Calculated properties

[r²SCAN] Pt3GeSi2 (space group C222) (remark: doubtful; without LO-TO splitting): ω_max(Γ) = 354 cm⁻¹
[PBEsol] NbFr2SeI5 (space group I4mm, No. 107) (remark: without LO-TO splitting): ω_max(Γ) = 337 cm⁻¹
[PBEsol] Al4GaP5 (space group I-4m2, No. 119) (remark: without LO-TO splitting): ω_max(Γ) = 474 cm⁻¹
[PBEsol] SnSi2 (space group I41/amd, No. 141), -2.25% biaxial strain in the (001) plane (remark: without LO-TO splitting): ω_max(Γ) = 455 cm⁻¹
[HSEsol] Sc3ZnAl2 (space group P4/mmm), -3% biaxial strain in the (110) plane (remark: without LO-TO splitting): ω_max(Γ) = 332 cm⁻¹
[HSE06] Pb2IrRhN2 (space group Pmmm) (remark: without LO-TO splitting): ω_max(Γ) = 851 cm⁻¹
[HISS] Sn2Ag2Ba (space group I4/mmm, No. 139), +1.5% biaxial strain in the (100) plane (remark: without LO-TO splitting): ω_max(Γ) = 153 cm⁻¹
[r²SCAN] InSbO2 (space group R-3m, No. 166) (remark: without LO-TO splitting): ω_max(Γ) = 526 cm⁻¹
[HSE06] gallium oxide (Ga2O3) (space group Pbcn, No. 60), +1% biaxial strain in the (010) plane, other dimensions held (remark: without LO-TO splitting): ω_max(Γ) = 718 cm⁻¹ [measured: unstrained Ga2O3 (monoclinic beta, C2/m): highest zone-centre phonon = 766.9 cm⁻¹ (single crystal, 293 K, polarized micro-Raman)]
[r²SCAN] AlCuCo2 (space group I4/mmm, No. 139) (remark: without LO-TO splitting): ω_max(Γ) = 355 cm⁻¹
[PET-MAD-S 1.6+D3(BJ) (machine-learned potential)] Ga2RaH6 (space group R3m, No. 160) (remark: without LO-TO splitting): ω_max(Γ) = 1870 cm⁻¹
[PET-OMat-S (machine-learned potential)] InB4AsSb4 (space group R3m, No. 160) (remark: without LO-TO splitting): ω_max(Γ) = 646 cm⁻¹